Zn₂InSbO₆ (R3, rhombohedral) / r2SCAN / pressure coefficient of the band gap dE_g/dP: 34.7 meV/GPa / calculated band-gap deformation potential dE_g/d ln V: -6.33 eV / calculated rate of change of the minimum vertical gap with the natural logarithm of volume: -6.37 eV / bulk modulus: 182 GPa
NiRhF₆ (P312, trigonal) / r2SCAN+U / pressure coefficient of the band gap dE_g/dP: -0.4 meV/GPa / calculated band-gap deformation potential dE_g/d ln V: 0.03 eV / calculated rate of change of the minimum vertical gap with the natural logarithm of volume: 0.03 eV / logarithmic derivative of the magnetic moment with respect to volume: 0.00 / bulk modulus: 81.9 GPa
Ag₃(NO₃)₂(SCN) (P-1, triclinic) / r2SCAN / pressure coefficient of the band gap dE_g/dP: -55.2 meV/GPa / calculated band-gap deformation potential dE_g/d ln V: 1.63 eV / calculated rate of change of the minimum vertical gap with the natural logarithm of volume: 0.36 eV / bulk modulus: 29.5 GPa
V₃O₆(AsO₄) (P-4m2, tetragonal) / r2SCAN+rVV10 / pressure coefficient of the band gap dE_g/dP: -19.4 meV/GPa / calculated band-gap deformation potential dE_g/d ln V: 0.91 eV / calculated rate of change of the minimum vertical gap with the natural logarithm of volume: 0.91 eV / bulk modulus: 46.7 GPa
SnSb₃(PO₄)₄ (Pm, monoclinic) / r2SCAN / pressure coefficient of the band gap dE_g/dP: -42.5 meV/GPa / calculated band-gap deformation potential dE_g/d ln V: 1.09 eV / calculated rate of change of the minimum vertical gap with the natural logarithm of volume: 0.60 eV / bulk modulus: 25.6 GPa
Rb2LiLa(BO3)2 (P21/c) / r2SCAN / pressure coefficient of the band gap dE_g/dP: 83.9 meV/GPa / calculated band-gap deformation potential dE_g/d ln V: -4.78 eV / calculated rate of change of the minimum vertical gap with the natural logarithm of volume: -4.78 eV / bulk modulus: 57.0 GPa
Ag₃MoO₃F₃ (R3, rhombohedral) / r2SCAN / pressure coefficient of the band gap dE_g/dP: -29.6 meV/GPa / calculated band-gap deformation potential dE_g/d ln V: 1.55 eV / calculated rate of change of the minimum vertical gap with the natural logarithm of volume: 2.40 eV / bulk modulus: 52.2 GPa
SrZnBiF (P4/nmm, tetragonal) / r2SCAN / pressure coefficient of the band gap dE_g/dP: 17.0 meV/GPa / calculated band-gap deformation potential dE_g/d ln V: -0.77 eV / calculated rate of change of the minimum vertical gap with the natural logarithm of volume: -0.77 eV / bulk modulus: 45.6 GPa
1T-Gd₂CCl₂ / r2SCAN+rVV10 / pressure coefficient of the band gap dE_g/dP: -42.7 meV/GPa / calculated band-gap deformation potential dE_g/d ln V: 1.39 eV / calculated rate of change of the minimum vertical gap with the natural logarithm of volume: 1.16 eV / logarithmic derivative of the magnetic moment with respect to volume: 0.01 / bulk modulus: 32.7 GPa
lithium carbonate (P6₃/mcm, hexagonal) / r2SCAN / pressure coefficient of the band gap dE_g/dP: -19.2 meV/GPa / calculated band-gap deformation potential dE_g/d ln V: 1.55 eV / calculated rate of change of the minimum vertical gap with the natural logarithm of volume: 1.66 eV / bulk modulus: 81.2 GPa [expt.: Li2CO3 (C2/c): bulk modulus = 31.5 GPa (powder, high-pressure neutron diffraction)]
HgCd₂Te₃ (Cc, monoclinic) / r2SCAN+rVV10 / pressure coefficient of the band gap dE_g/dP: 67.8 meV/GPa / calculated band-gap deformation potential dE_g/d ln V: -2.91 eV / calculated rate of change of the minimum vertical gap with the natural logarithm of volume: -2.91 eV / bulk modulus: 42.9 GPa
C₁₀H₁₀F₄N₃NbO (Cc, monoclinic) / r2SCAN+rVV10 / pressure coefficient of the band gap dE_g/dP: -174 meV/GPa / calculated band-gap deformation potential dE_g/d ln V: 3.12 eV / bulk modulus: 17.9 GPa
Ge7Si9 (P1) / r2SCAN / pressure coefficient of the band gap dE_g/dP: -16.3 meV/GPa / calculated band-gap deformation potential dE_g/d ln V: 1.40 eV / calculated rate of change of the minimum vertical gap with the natural logarithm of volume: 1.53 eV / bulk modulus: 86.1 GPa
LiPaAsN (P4/nmm, tetragonal) / r2SCAN / pressure coefficient of the band gap dE_g/dP: -14.6 meV/GPa / calculated band-gap deformation potential dE_g/d ln V: 1.31 eV / calculated rate of change of the minimum vertical gap with the natural logarithm of volume: 1.12 eV / bulk modulus: 90.1 GPa
Li2HfTeO6 (R3) / r2SCAN / pressure coefficient of the band gap dE_g/dP: 40.1 meV/GPa / calculated band-gap deformation potential dE_g/d ln V: -5.56 eV / calculated rate of change of the minimum vertical gap with the natural logarithm of volume: -6.47 eV / bulk modulus: 138 GPa
RbSm₂CuS₄ (Cmcm, orthorhombic) / r2SCAN (remark: 4f levels left out) / pressure coefficient of the band gap dE_g/dP: -41.7 meV/GPa / calculated band-gap deformation potential dE_g/d ln V: 2.31 eV / calculated rate of change of the minimum vertical gap with the natural logarithm of volume: 1.86 eV / bulk modulus: 55.3 GPa
CaRu2O6 (Pnma) / r2SCAN / pressure coefficient of the band gap dE_g/dP: -2.1 meV/GPa / calculated band-gap deformation potential dE_g/d ln V: 0.31 eV / calculated rate of change of the minimum vertical gap with the natural logarithm of volume: 0.31 eV / logarithmic derivative of the magnetic moment with respect to volume: 0.29 / bulk modulus: 151 GPa
Ba4Ge2Te5Se3 (P1) / r2SCAN+rVV10 / pressure coefficient of the band gap dE_g/dP: -61.1 meV/GPa / calculated band-gap deformation potential dE_g/d ln V: 1.75 eV / calculated rate of change of the minimum vertical gap with the natural logarithm of volume: 1.75 eV / bulk modulus: 28.7 GPa
ZnSnTeO6 (P-31c) / r2SCAN / pressure coefficient of the band gap dE_g/dP: 43.5 meV/GPa / calculated band-gap deformation potential dE_g/d ln V: -8.30 eV / calculated rate of change of the minimum vertical gap with the natural logarithm of volume: -8.30 eV / bulk modulus: 191 GPa
Ba2CrO4 (Pnma) / r2SCAN+U / pressure coefficient of the band gap dE_g/dP: -19.5 meV/GPa / calculated band-gap deformation potential dE_g/d ln V: 1.29 eV / calculated rate of change of the minimum vertical gap with the natural logarithm of volume: 1.16 eV / logarithmic derivative of the magnetic moment with respect to volume: 0.08 / bulk modulus: 66.2 GPa
CsPrS₂ (P6₃/mmc, hexagonal) / r2SCAN+rVV10 (remark: 4f levels left out) / pressure coefficient of the band gap dE_g/dP: -34.8 meV/GPa / calculated band-gap deformation potential dE_g/d ln V: 1.50 eV / calculated rate of change of the minimum vertical gap with the natural logarithm of volume: 2.19 eV / bulk modulus: 43.0 GPa
AgCuSO₄ (I-4, tetragonal) / r2SCAN / pressure coefficient of the band gap dE_g/dP: 15.3 meV/GPa / calculated band-gap deformation potential dE_g/d ln V: -0.67 eV / calculated rate of change of the minimum vertical gap with the natural logarithm of volume: -1.97 eV / bulk modulus: 43.8 GPa
C₆H₉N₃S₃ (P6₃/m, hexagonal) / r2SCAN+rVV10 / pressure coefficient of the band gap dE_g/dP: -211 meV/GPa / calculated band-gap deformation potential dE_g/d ln V: 2.76 eV / calculated rate of change of the minimum vertical gap with the natural logarithm of volume: 2.76 eV / bulk modulus: 13.1 GPa
CsGdS2 (P63/mmc) / r2SCAN+rVV10 / pressure coefficient of the band gap dE_g/dP: -39.2 meV/GPa / calculated band-gap deformation potential dE_g/d ln V: 1.80 eV / calculated rate of change of the minimum vertical gap with the natural logarithm of volume: 1.80 eV / logarithmic derivative of the magnetic moment with respect to volume: 0.01 / bulk modulus: 46.0 GPa
BaTbAgTe₃ (Cmcm, orthorhombic) / r2SCAN+rVV10 (remark: 4f levels left out) / pressure coefficient of the band gap dE_g/dP: -55.1 meV/GPa / calculated band-gap deformation potential dE_g/d ln V: 2.24 eV / calculated rate of change of the minimum vertical gap with the natural logarithm of volume: 1.08 eV / bulk modulus: 40.6 GPa
spinel tricobalt tetraselenide (Fd-3m, cubic) / r2SCAN / pressure coefficient of the band gap dE_g/dP: -30.4 meV/GPa / calculated band-gap deformation potential dE_g/d ln V: 2.73 eV / calculated rate of change of the minimum vertical gap with the natural logarithm of volume: 2.34 eV / logarithmic derivative of the magnetic moment with respect to volume: 1.03 / bulk modulus: 89.7 GPa
Ag₂FeF₅ (Immm, orthorhombic) / r2SCAN+U / pressure coefficient of the band gap dE_g/dP: -23.3 meV/GPa / calculated band-gap deformation potential dE_g/d ln V: 1.38 eV / calculated rate of change of the minimum vertical gap with the natural logarithm of volume: 1.17 eV / logarithmic derivative of the magnetic moment with respect to volume: 0.01 / bulk modulus: 59.2 GPa
SrLa4ON4 (I4/m) / r2SCAN / pressure coefficient of the band gap dE_g/dP: -37.7 meV/GPa / calculated band-gap deformation potential dE_g/d ln V: 4.42 eV / calculated rate of change of the minimum vertical gap with the natural logarithm of volume: 3.55 eV / bulk modulus: 117 GPa
Cr₈O₂₁ (P-1, triclinic) / r2SCAN+U / pressure coefficient of the band gap dE_g/dP: -40.1 meV/GPa / calculated band-gap deformation potential dE_g/d ln V: 0.98 eV / calculated rate of change of the minimum vertical gap with the natural logarithm of volume: 1.13 eV / logarithmic derivative of the magnetic moment with respect to volume: 0.05 / bulk modulus: 24.4 GPa
Ca4Bi2O9 (P-3c1) / r2SCAN / pressure coefficient of the band gap dE_g/dP: 35.8 meV/GPa / calculated band-gap deformation potential dE_g/d ln V: -3.90 eV / calculated rate of change of the minimum vertical gap with the natural logarithm of volume: -3.52 eV / bulk modulus: 109 GPa
C₁₄H₈N₆O₄Pb (P2₁2₁2, orthorhombic) / r2SCAN+rVV10 / pressure coefficient of the band gap dE_g/dP: -42.8 meV/GPa / calculated band-gap deformation potential dE_g/d ln V: 1.05 eV / calculated rate of change of the minimum vertical gap with the natural logarithm of volume: 1.09 eV / bulk modulus: 24.4 GPa
Y₃Ag₃TiSe₈ (R-3m, rhombohedral) / r2SCAN+rVV10 / pressure coefficient of the band gap dE_g/dP: -33.6 meV/GPa / calculated band-gap deformation potential dE_g/d ln V: 1.94 eV / calculated rate of change of the minimum vertical gap with the natural logarithm of volume: 2.15 eV / bulk modulus: 57.8 GPa